First-principles data

We ran PET-OMat-S (machine-learned potential) on alpha-quartz GeO2 [P3221] and found that its atomic volume is 14.4 Å3/atom. When it is measured, the volume is 13.53 Å³/atom (diffraction). When Ge₅Si [Imm2] is calculated with DFT-PBE, the atomic volume is 23.3 Å3/atom. When TaNb2N3 [P-62m] is calculated with PET-OMat-S (machine-learned potential), the atomic volume is 10.9 Å3/atom. We ran DFT-PBE on GeSi3 [P2/m] and found that its atomic volume is 21.3 Å3/atom. We ran DFT-PBEsol on HfMoN₂ [P6̄m2] and found that its atomic volume is 10.7 Å3/atom. When CuPt-ordered InAlP₂ [R3m] is calculated with DFT-PBE, the atomic volume is 23.5 Å3/atom. When Ga₂AlP₂As [P3m1] is calculated with PET-MAD-S 1.6 (machine-learned potential), the atomic volume is 21.1 Å3/atom. When Pb₈SnSiGe₂ [I4/mmm] is calculated with SevenNet-l3i5 (machine-learned potential), the atomic volume is 31.6 Å3/atom. When W₃Ge₂Si₄ [C2/m] is calculated with DFT-PBEsol, the atomic volume is 13.9 Å3/atom. We ran PET-OMAD-S (machine-learned potential) on cubic Si₃N₄ and found that its atomic volume is 8.3 Å3/atom. As measured, Si3N4 (P63/m) has a volume of 10.39 Å³/atom (200 K, diffraction). When YScN₂ [C2/m] is calculated with MACE-MPA-0 (machine-learned potential), the atomic volume is 13.2 Å3/atom. When Cs₂PbSnBr₂Cl₄ [I4/mmm] is calculated with DFT-PBEsol, the atomic volume is 35.9 Å3/atom. When MoSeTe [P63mc] is calculated with rev-vdW-DF2, the atomic volume is 22.9 Å3/atom. When Ga₄TeSeS₂ [Pm] is calculated with DFT-PBE, the atomic volume is 27.1 Å3/atom. When Ba₂HfPbO₆ [P4/mmm] is calculated with MACE-MPA-0+D3(BJ) (machine-learned potential), the atomic volume is 15.3 Å3/atom. When MoOSe [P213] is calculated with PET-OMAD-S (machine-learned potential), the atomic volume is 14.3 Å3/atom. We ran PET-OMat-S (machine-learned potential) on Al₅InP₃As₃ [Cm] and found that its atomic volume is 23.0 Å3/atom. We ran DFT-PBE on PtNiAl2 [Pmn21] and found that its atomic volume is 14.1 Å3/atom. We ran DFT-PBEsol on SnGeCSi9 [Cm] and found that its atomic volume is 19.3 Å3/atom. When Pd4Au3Ag2In3 [Imm2] is calculated with MACE-MPA-0 (machine-learned potential), the atomic volume is 17.7 Å3/atom. We ran PET-MAD-S 1.6 (machine-learned potential) on V₂WC₃ [P6̄2c] and found that its atomic volume is 9.6 Å3/atom. We ran SevenNet-l3i5 (machine-learned potential) on corundum-type Ti₂O₃ and found that its atomic volume is 10.6 Å3/atom. As measured, it has a volume of 10.53 Å³/atom (diffraction). We ran MACE-MPA-0+D3(BJ) (machine-learned potential) on Na₂CO₃ [C2/m] and found that its atomic volume is 11.6 Å3/atom. In the lab, it shows a volume of 11.52 Å³/atom (diffraction). When In₂SbP [P4̄m2] is calculated with PET-OMAD-S (machine-learned potential), the atomic volume is 29.7 Å3/atom.